Computed values

| crystal | symmetry | case | experiment | theory | remark | result |
|---|---|---|---|---|---|---|
| BaCaMnF6 | Aea2, #41 | - | - | r²SCAN | - | maximum local spin moment 4.610 μ_B |
| CrPCl | - | two-dimensional (2D) nanosheet, +1% uniaxial strain in its plane, at right angles to a shortest lattice vector | - | HSEsol | - | maximum local spin moment 2.865 μ_B |
| Mg4V6O13 | C2, #5 | - | - | r²SCAN | - | maximum local spin moment 2.120 μ_B |
| MnBr2 | C2/m, #12 | +0.8% biaxial strain in the (001) plane | unstrained MnBr2 (CdI2 type, P-3m1): ordered moment = 5 μB (for Mn) | MS2 | - | maximum local spin moment 4.482 μ_B |
| Ta3Cr3Ga2 | Pmm2, #25 | - | - | GGA-PBE | doubtful | maximum local spin moment 0.284 μ_B |
| FeCl2 | C2/m, #12 | +3% biaxial strain in the (001) plane | unstrained FeCl2 (hexagonal, R-3m): ordered moment = 4.4 μB (for Fe, neutron diffraction) | LDA | not the ground state | maximum local spin moment 3.424 μ_B |
| rhombohedral CrBr3 | - | -0.5% uniaxial strain along [1-100] | unstrained CrBr3 (rhombohedral layered, R-3): ordered moment = 2.74 μB (for Cr, 6 K, neutron powder diffraction) | WC | - | maximum local spin moment 3.087 μ_B |
| HfNbTi2O8 | Pm | +2.4% shear strain between [100] and [010] | - | RPBE | - | maximum local spin moment 0.298 μ_B |
| ScLaBiFeO6 | R3 | +1.5% uniaxial strain along [0001], other dimensions held | - | GGA-PBEsol | not the ground state | maximum local spin moment 3.665 μ_B; E_strain 1.126 meV atom⁻¹; uniaxial stress (+ tensile, − compressive) 1.838 GPa |
| CdNiO2 | Pmmm, #47 | - | - | LAK | - | maximum local spin moment 1.643 μ_B |
| MoCo2Al | Fm-3m, #225 | - | - | LDA | - | maximum local spin moment 0.814 μ_B |
| Mg3CrO4F | I4/mcm, #140 | - | - | r²SCAN | - | maximum local spin moment 2.680 μ_B |